Calculated properties

Te$_{2}$Se (space group P6$_{3}$mc), input geometry: Cmc2_1, No. 36 by RPA@r²SCAN => formation energy 0.08 eV atom⁻¹
MgCdSn$_{4}$O$_{6}$ (space group Pm) by DFT (r2SCAN) => volume per atom 17.9 Å3/atom
C$_{8}$H$_{9}$N$_{3}$O$_{2}$Se$_{2}$ (space group P$\bar{1}$) by DFT (LDA) => modulus of rigidity (Hill average) 7.77 GPa, VRH-averaged elastic modulus E 20.40 GPa, Voigt-Reuss-Hill Poisson ratio ν$_{VRH}$ 0.312
ZrMnO$_{4}$ (space group P2$_{1}$/c), same cell size and shape as TiMnO$_{4}$ by optB88-vdW => magnetization M 0.00 μ_B/atom
HfCoGe (space group Pnma), (010) in-plane biaxial strain of +4.5%, no out-of-plane cell relaxation by PET-OMat-S (machine-learned potential) => strain energy 61.35 meV per atom, average in-plane normal stress (+ tensile, − compressive) 12.93 GPa
PdAuP$_{2}$ (space group P$\bar{3}$m1), at p = 2 GPa by hybrid DFT (HSE06) => DOS within ~0.2 eV of E$_{F}$ 0.315 states/eV per atom, average electron speed at the Fermi level 7.822 10⁵ m/s
V$_{5}$CuC$_{2}$ (space group Immm) by DFT (r2SCAN) => calculated band gap E$_{g}$ 0.00 eV
ScRh$_{2}$Ga (space group Cmcm) by hybrid DFT (HSE06) (remark: doubtful: it includes the strain energy of another functional's geometry) => formation energy -0.99 eV atom⁻¹
In4SiO8 (space group C2/m), at 4 GPa by DFT (PBEsol) (remark: doubtful) => directionally averaged hole effective mass (harmonic mean) 3.550 m₀
ordered CdSe$_{0.2}$Te$_{0.8}$ (space group I$\bar{4}$m2) by DFT (PBEsol) => volume per atom 33.0 Å3/atom
NaRhBr$_{6}$ (space group R$\bar{3}$) by SevenNet-l3i5 (machine-learned potential) => modulus of rigidity (Hill average) 3.23 GPa, VRH-averaged elastic modulus E 8.89 GPa, elastic stiffness constant C$_{11}$ 18.25 GPa, elastic stiffness constant C$_{12}$ 9.23 GPa, elastic stiffness constant C$_{13}$ 10.50 GPa, elastic stiffness constant C$_{33}$ 13.45 GPa
Au$_{2}$Pb$_{3}$ (space group P6$_{3}$/mmc) by DFT (r2SCAN) => DOS within ~0.2 eV of E$_{F}$ 0.473 states/eV per atom
TiSi$_{3}$TaC$_{5}$ (space group P3m1) by MACE-MPA-0 (machine-learned potential) => formation energy -0.16 eV atom⁻¹
MgAgZn$_{2}$Se$_{4}$ (space group P1) by hybrid DFT (HSE06) (remark: doubtful: it includes the strain energy of another functional's geometry) => formation energy -0.70 eV atom⁻¹
dinickel germanide (space group P4/nmm) by LAK => DOS within ~0.2 eV of E$_{F}$ 0.254 states/eV per atom
Sr$_{2}$CoPt$_{3}$Si$_{4}$ (space group P$\bar{4}$m2) by r²SCAN+rVV10 => magnetization M 0.11 μ_B/atom
CdGa$_{2}$SiO$_{6}$ (space group R3) by DFT (PBEsol) => formation energy -1.92 eV atom⁻¹
Ge$_{4}$Si$_{7}$C (space group P3m1), (0001)-plane biaxial strain: -0.75% by HISS => calculated E$_{g}$^dir 0.266 eV, strain energy 1.576 meV per atom, average in-plane normal stress (+ tensile, − compressive) -1.800 GPa
RhNi$_{3}$Al$_{4}$ (space group P4/mmm) by SevenNet-0 (machine-learned potential) => lowest Γ-point phonon frequency excluding acoustic modes (imaginary reported as negative) 89.34 1/cm
Y4Sb3Se (space group Pmm2) by DFT (PBEsol) => volume per atom 28.2 Å3/atom
HgSnS2 (space group Amm2) by rVV10 => DOS within ~0.2 eV of E$_{F}$ 0.406 states/eV per atom, average electron speed at the Fermi level 6.612 10⁵ m/s
RuPtAl$_{2}$ (space group P4/mmm) by vdW-DF => lowest Γ-point phonon frequency excluding acoustic modes (imaginary reported as negative) 109.9 1/cm
cuprous ferrite (space group C2/m), (001)-plane biaxial strain: +2.4% by LDA+U => magnetization M 0.00 μ_B/atom; vs experiment: unstrained CuFeO2 (delafossite, rhombohedral, R-3m): saturation moment per atom 1.25 μB (powder, in a saturating field, 8 K, pulsed-field magnetization)
Bi$_{4}$Sb$_{2}$Se$_{9}$ (space group Cm) by r²SCAN+D3(BJ) => mean distance between the Se site and its first-shell neighbors 2.938 Å
V3Pt5 (space group P4/mmm) by PET-OMat-S (machine-learned potential) => elastic stiffness constant C$_{44}$ 97.30 GPa, Voigt-Reuss-Hill Poisson ratio ν$_{VRH}$ 0.302, aggregate compressional wave velocity V$_{P}$ 4.700 km s⁻¹, transverse sound velocity v$_{t}$ of the polycrystalline aggregate 2.502 km s⁻¹, Debye temperature from elastic constants 340.5 K
Na$_{3}$ClBr$_{2}$ (space group P$\bar{3}$m1) by SevenNet-l3i5 (machine-learned potential) => volume per atom 26.0 Å3/atom
vacancy-ordered double perovskite cesium hexachlorostannate by DFT (PBEsol) => average electron effective mass 0.54 m₀
Nb2TaC2 (space group C2/c) by PET-OMat-S (machine-learned potential) (remark: without LO-TO splitting) => highest-frequency Γ mode without LO–TO splitting 684 1/cm
KTaSe$_{2}$ (space group P6$_{3}$/mmc) by optB88-vdW (remark: without LO-TO splitting) => highest-frequency Γ mode without LO–TO splitting 255 1/cm
Ag$_{2}$Au$_{6}$GeSb (space group C2) by PET-OMAD-S (machine-learned potential) (remark: without LO-TO splitting) => highest-frequency Γ mode without LO–TO splitting 148 1/cm
Rb$_{2}$PbBr$_{4}$ (space group C2/m) by PET-OMat-S (machine-learned potential) (remark: doubtful: it relaxed to a cell whose proportions differ from the given one's by over 8%) => modulus of rigidity (Hill average) 4.67 GPa, VRH-averaged elastic modulus E 11.93 GPa, Voigt-Reuss-Hill Poisson ratio ν$_{VRH}$ 0.278, aggregate compressional wave velocity V$_{P}$ 1.923 km s⁻¹, transverse sound velocity v$_{t}$ of the polycrystalline aggregate 1.066 km s⁻¹, Debye temperature from elastic constants 103.1 K
pyrite-type SiN$_{2}$, uniaxial [001] strain of -1.2% by GFN1-xTB (tight binding) (remark: doubtful) => average electron effective mass 1.79 m₀